Computed values

w-AlN, (101̄0) biaxial strain, ε∥ = +1%, ε⊥ = 0 | GGA-PBEsol | me* 0.28 m₀
AlGaInAs₃ in P3m1 | GGA-PBE | cell volume per atom 26.1 Å³/atom
Pt₃Ta₅Si₈ in Pm | rev-vdW-DF2 | cell volume per atom 15.3 Å³/atom
Ni₃TiGeSi₃ in Pm | GGA-PBEsol | a 5.628 Å | cell length b 2.915 Å | c 6.331 Å | mass density 6.090 g/cm3 | mean NN distance 2.357 Å | conventional unit-cell parameter β 91.24 deg
InLiSeTe in I2₁2₁2₁, +1.5% isotropic strain within the (001) plane | GGA-PBE | computed band gap 1.42 eV
Si₂N₂O in Cmc2₁, uniaxially strained by -2.4% along [010] | GGA-PBE | low-frequency dielectric constant 6.2; vs expt.: unstrained Si2N2O (orthorhombic, Cmc21): static permittivity = 6.1 (ceramic, sintered with Li2O additive)
WS₂ in P6₃/mmc, -2% isotropic strain within the (0001) plane | CHGNet 0.3.0+D3(BJ) (machine-learned potential) | energy relative to the unstrained structure 10.37 meV per atom | half-trace of the in-plane stress tensor (compression negative) -4.437 GPa
NbTi₂HfSi₈ in Pm | PET-OMAD-S (machine-learned potential) | lowest zone-center optical phonon frequency (negative if imaginary) 126.6 cm-1
GaInN₂ in Cm | GGA-PBEsol | me* 0.06 m₀
MgKSb in P4/nmm, (110) biaxial strain, ε∥ = -4.5%, ε⊥ = 0 | GGA-PBE | hole conductivity effective mass (directional harmonic mean) 0.501 m₀ | energy relative to the unstrained structure 26.04 meV per atom | half-trace of the in-plane stress tensor (compression negative) -3.217 GPa
Al₂ScB₂N₅ in R3m | PET-OMat-S (machine-learned potential) | formation energy from the elements -0.94 eV/atom
Cu4V3SbO8 in C2/m | PBE+U | total magnetic moment per atom 0.12 μ_B/atom
AlB2-type ZrB2 in P6/mmm | GGA-PBE (remark: doubtful) | (ρλ)_c 24.98 10⁻¹⁶ Ω m²
ZnCdTe₂ in R3m, (0001) biaxial strain, ε∥ = -2.25%, ε⊥ = 0 | LDA | energy relative to the unstrained structure 11.25 meV per atom | half-trace of the in-plane stress tensor (compression negative) -2.815 GPa
polar orthorhombic HfO₂ in Pca2₁, +0.8% isotropic strain within the (010) plane | PET-OMat-S (machine-learned potential) | cell volume per atom 11.4 Å³/atom; vs expt.: unstrained HfO2 (P21/c): volume = 11.53 Å³/atom (diffraction)
AlAuTe₂ in R3m | LAK | computed band gap 0.00 eV